{"compound": "RbMo2O4F5", "space_group": "Pnma, no. 62", "method": "HSE06+D3", "volume per atom [Å3/atom]": 16}
{"compound": "Ga3AlN4", "space_group": "Cmc21, no. 36", "method": "HSE", "volume per atom [Å3/atom]": 11}
{"compound": "TiAl2", "space_group": "I41/amd", "method": "r²SCAN", "volume per atom [Å3/atom]": 16, "expt.": "TiAl2 (Cmmm): volume = 16.09 Å³/atom (diffraction)"}
{"compound": "Ti5Re2O14", "space_group": "P21/c, no. 14", "method": "r²SCAN", "volume per atom [Å3/atom]": 11}
{"compound": "KHf2Ta3N6", "space_group": "P-6m2, no. 187", "method": "r²SCAN", "volume per atom [Å3/atom]": 12}
{"compound": "CrV5F24", "space_group": "P-1, no. 2", "method": "r2SCAN+rVV10", "volume per atom [Å3/atom]": 12}
{"compound": "KCr27S42", "space_group": "P-3", "method": "r²SCAN", "volume per atom [Å3/atom]": 20}
{"compound": "Ba2SrTeO6", "space_group": "C2/m", "method": "r2SCAN+rVV10", "volume per atom [Å3/atom]": 16}
{"compound": "Sb3AsI12Br8Cl24", "space_group": "P-1, no. 2", "method": "r2SCAN+D4", "volume per atom [Å3/atom]": 34}
{"compound": "Ta3GaC2", "space_group": "P63/mmc, no. 194", "method": "r²SCAN", "volume per atom [Å3/atom]": 13}
{"compound": "AgZnSeBr", "space_group": "Pca21", "method": "r2SCAN+rVV10", "volume per atom [Å3/atom]": 26}
{"compound": "CuInHfSe3", "space_group": "Cmcm, no. 63", "method": "r²SCAN", "volume per atom [Å3/atom]": 23}